MACE-MPA-0 (machine-learned potential) run on tetragonal LuScTa₂O₈ (I-4, no. 82) (remark: without LO-TO splitting) finished: highest zone-center phonon frequency = 783 cm-1
GGA-PBEsol run on rhombohedral InAlSe₃ (R3c, no. 161) (remark: doubtful: it includes the strain energy of another functional's geometry) finished: formation energy = -0.61 eV/atom
r²SCAN run on BaMnSb2 (I4/mmm), at 4 GPa finished: change in volume = -8.130 %
GGA-PBE run on rhombohedral CdZnSeTe (R3m, no. 160), +2.4% biaxial (10-10) strain at constant perpendicular cell length (remark: without LO-TO splitting) finished: highest zone-center phonon frequency = 157 cm-1
SCAN run on hexagonal TaNbC₂ (P-6, no. 174), under 8 GPa finished: density of states within about 0.4 eV of the Fermi level = 0.500 states/eV per atom
DFT-LDA run on ε-FeSi (P2₁3, no. 198) finished: volume = 10.5 Å³/atom
GGA-PBEsol run on orthorhombic HfTi₃Si₈ (C222, no. 21) (remark: doubtful: it includes the strain energy of another functional's geometry) finished: formation energy = -0.64 eV/atom
GGA-PBE run on cubic GdB₆ (Pm-3m, no. 221) finished: volume = 9.9 Å³/atom; vs measured: volume 9.93 Å³/atom (diffraction)
PBE0@PBE run on rhombohedral LiF₂H (R-3m, no. 166) finished: calculated band gap = 11.11 eV
GGA-PBEsol run on orthorhombic SnS (Pnma, no. 62), -1.6% (010) biaxial strain finished: lowest optical phonon at the zone centre (negative if imaginary) = 38.80 cm⁻¹
GGA-PBE run on monoclinic HfSnO₄ (C2/m, no. 12) finished: volume = 14.3 Å³/atom
GGA-PBEsol run on orthorhombic MgCdHF₃ (Cmcm, no. 63), under 12 GPa finished: calculated band gap = 4.67 eV
GGA-PBE run on rhombohedral Al₂CS (R-3m, no. 166), uniaxial [1-100] strain of +0.5% finished: volume = 12.3 Å³/atom
DFT-LDA run on wurtzite GaP (P63mc), at 1.5 GPa finished: enthalpy relative to the P63/mmc structure = -551.6 meV/atom
r²SCAN run on tetragonal Ca₂ZrTiO₆ (P4mm, no. 99) (remark: doubtful) finished: hole mass (harmonic mean over directions) = 1.587 m_e
GGA-PBEsol run on TiS₂, atomically thin sheet finished: work function = 5.91 eV